Computed values

Calculations on GaAlNSb (P3m1) with PBEsol yield an E_f of 0.0 eV/atom. With PBE, we obtain for ZrSiN2O (Cm) a mean distance d_avg of the 4 nearest atoms from the Zr site of 2.075 Å. With r2SCAN, we obtain for B₆N₅P (Cm) (ε_biax = -2% in the (010) plane) a longest P bond length in the first coordination shell of 1.815 Å and an ε_⊥ (normal to the (010) plane) of 0.535 %. Calculations on Ru₃RhCo₂Al₆ (Cm) with PW91 (remark: doubtful) yield a density of electronic states g(E) within roughly 0.4 eV on either side of the Fermi level of 0.457 states/eV per atom. Calculations on CaRu₂ZrO₆ (R32) with BLYP yield a magnetic moment of 0.2 μ_B/atom. Calculations on Ge₃Si (P3̄m1) (+2% biaxial strain parallel to (112̄0), zero out-of-plane strain) with PBE0 (remark: doubtful: the step to a band edge, which was taken from another method's bands, may not hold here) yield a calculated E_gap of 0.0 eV. With SevenNet-l3i5 (machine-learned potential), we obtain for cubic lanthanum aluminum oxide (-4.5% [111] uniaxial strain, lateral dimensions fixed) a strain energy E_s of 29.15 meV per atom and a uniaxial stress (+ tensile, − compressive) of -19.46 GPa. With PBE, we obtain for OsAl2 (I4/mmm) (remark: without LO-TO splitting) a highest-frequency Γ mode without LO–TO splitting of 454 cm-1. With PBEsol, we obtain for a freestanding sheet of lead sulphide an average in-plane Young's modulus Y_2D of 55.22 N/m. Measurements on unstrained Sb2Se2Te (R3m) find a volume of 28.79 Å³/atom (diffraction). Calculations on Sb₂Se₂Te (R3̄m) (ε_biax = +1% in the (0001) plane) with PBE+D3(BJ) yield a volume of 28 Å^3/atom. With PBEsol, we obtain for indium(III) phosphide (uniaxial strain ∥ [110]: -0.5%) a strain energy E_s of 0.181 meV per atom and a uniaxial stress (+ tensile, − compressive) of -0.441 GPa. Calculations on Ga₅PAs₄ (R3m) with SevenNet-0+D3(BJ) (machine-learned potential) yield a shear modulus (VRH average) of 26.95 GPa, a Young's modulus (Voigt–Reuss–Hill average) of 71.32 GPa, a Voigt-Reuss-Hill Poisson ratio ν_VRH of 0.323, a Vickers hardness H_V from an empirical formula of 4.070 GPa, a longitudinal wave velocity of the polycrystalline aggregate of 4.515 km s⁻¹ and a v_t (polycrystal) of 2.308 km s⁻¹. Calculations on Sr₃HfTiO₇ (I4mm) with mBJ yield an electron effective mass m* of 0.93 m₀. With PET-MAD-S 1.6 (machine-learned potential), we obtain for HfNb₄C₂N₃ (R3m) a lowest q = 0 optical phonon frequency ν_opt (minus sign if imaginary) of 83.56 cm-1. Calculations on Rb2SiF6 (Fm-3m) with PBEsol yield an electron effective mass m* of 0.53 m₀. With PBE, we obtain for Cu₆Zn (R3̄m) (+3% biaxial strain parallel to (0001), zero out-of-plane strain) a density of electronic states g(E) within roughly 0.2 eV on either side of the Fermi level of 0.293 states/eV per atom. Calculations on 2H-SiGe with PBEsol (remark: doubtful: it includes the strain energy of another functional's geometry) yield a total energy with respect to the R3m structure of 11.45 meV per atom. Calculations on B20 CoSi (P213) (+1% uniaxial strain along [001]) with GFN1-xTB (tight binding) yield a strain energy E_s of 0.846 meV per atom and a uniaxial stress (+ tensile, − compressive) of 2.320 GPa. With WC, we obtain for SnGe2Se3 (P-3m1) (+3% biaxial strain in the (0001) plane) a calculated E_gap of 0.0 eV. With r2SCAN, we obtain for BC8 elemental tin a density of electronic states g(E) within roughly 0.2 eV on either side of the Fermi level of 0.238 states/eV per atom. With WC, we obtain for GaIn3O6 (Cm) a calculated E_gap of 0.9 eV. Calculations on In₂Al₃As₅ (I4̄m2) (shear strain of +1.5% between the [100] and [001] directions) with PET-OMat-S+D3(BJ) (machine-learned potential) yield a strain energy E_s of 0.768 meV per atom and a shear stress of 0.651 GPa. Calculations on TaMo (Cmmm) (ε_biax = -0.8% in the (001) plane) with PBEsol yield a density of electronic states g(E) within roughly 0.2 eV on either side of the Fermi level of 0.667 states/eV per atom, an average band velocity magnitude at E_F of 6.990 10⁵ m/s, a strain energy E_s of 2.026 meV per atom and an average in-plane normal stress (+ tensile, − compressive) of -2.730 GPa. When CoCr2O4 (spinel, Fd-3m) is measured, the density is 5.2 g/cm³ (X-ray density). With PBE, we obtain for CoCr2O4 (F-43m) a density of 5.122 g cm⁻³, an average nearest-neighbor distance of 1.984 Å, a length of lattice vector a of 8.380 Å and a mean distance d_avg of the 6 nearest atoms from the Cr site of 2.005 Å. Calculations on Cr₃RuCN₃ (P3m1) (lattice parameters set to Mo₃RuCN₃ values) with PBEsol yield a magnetic moment of 0.4 μ_B/atom. With HSE06, we obtain for ScInTiSiO₇ (P1) (lattice parameters set to ScInGeSiO₇ values) a calculated E_gap of 5.3 eV. Calculations on CuNi₂O₃ (I4/mmm) with MACE-MPA-0 (machine-learned potential) yield a volume of 10 Å^3/atom. Calculations on Ru₂Co₃Au₃ (P4mm) (uniaxial strain ∥ [100]: +1%) with PBEsol yield a calculated E_gap of 0.0 eV. With HSE06@PBE, we obtain for RbO₃Cl (R3m) (lattice parameters set to RbO₃Br values) a calculated E_gap of 7.0 eV. Calculations on Sr₃Ru₂SnO₉ (Cmmm) (ε_biax = +0.75% in the (001) plane) with PBE yield a longest Sn bond length in the first coordination shell of 2.070 Å and an ε_⊥ (normal to the (001) plane) of -0.384 %. With MACE-MPA-0 (machine-learned potential), we obtain for GeSiO₃ (Pm3̄m) a shear modulus (VRH average) of 114.6 GPa, a Young's modulus (Voigt–Reuss–Hill average) of 297.6 GPa, an elastic modulus C11 of 323.1 GPa, an elastic modulus C12 of 208.1 GPa, an elastic modulus C44 of 181.3 GPa and a Voigt-Reuss-Hill Poisson ratio ν_VRH of 0.299. Experimentally, LiNbO3 (R3c) has an optical gap of 3.81 eV (powder, direct allowed Tauc fit, UV-Visible Tauc plot). Calculations on ferroelectric LiNbO3 (R3c) with PBEsol yield a calculated E_gap of 3.5 eV.